Be2SrN2 (I4/mcm)
functional: hybrid DFT (HSE06)
a: 5.584 Å
c-axis length: 7.556 Å
mass density: 3.769 g/cm³
mean nearest-neighbour distance: 1.857 Å
shortest interatomic distance d_min: 1.620 Å
experiment: a = 5.621, c = 7.551 Å (diffraction)

Cr2Nb2VTi2 (C2/m)
functional: MACE-MPA-0 (machine-learned potential)
bulk elastic modulus: 157 GPa

KRbC2 (010) (Pnma), d_slab = 11.4 Å
functional: DFT (LDA)
theoretical lowest direct bandgap: 2.790 eV

CuNi2Co2 (10-10) (P-3m1), d_slab = 8.5 Å
functional: DFT (r2SCAN)
magnetization M: 1.0 μB per atom

Al6B2N2As5P (P1)
functional: PET-OMat-S (machine-learned potential)
bulk elastic modulus: 87 GPa

HgRhMg5 (C2/m)
functional: DFT-PBEsol
atomic volume: 20 A^3/atom

NiPt2Fe2Mn (110) (P4/mmm), d_slab = 3.8 Å
functional: SevenNet-0 (machine-learned potential)
remark: not the ground state
surface formation energy: 1.1 J m-2

wurtzite-derived cadmium germanium nitride
functional: DFT (r2SCAN)
heat of formation: -0.1 eV atom⁻¹

V2BiGaO8 (P-1)
functional: WC
remark: doubtful: it includes the strain energy of another functional's geometry
heat of formation: -2.1 eV atom⁻¹

polonium (311) (Pm-3m), d_slab = 11.9 Å
functional: SOGGA
remark: doubtful: it includes the strain energy of another functional's geometry
surface formation energy: 0.4 J m-2

LiNa3Po4Se4S4 (C222)
functional: hybrid DFT (HSE06)
remark: doubtful: it includes the strain energy of another functional's geometry
ΔE_mix vs. I-4m2 NaPoSeS and I-4m2 LiPoSeS: 2.831 meV per atom

CuIr2Ta (I4/mmm), neutral Ta on the Cu site, vs. pure elements, 32 atoms/cell
functional: DFT (r2SCAN)
formation enthalpy: -0.9 eV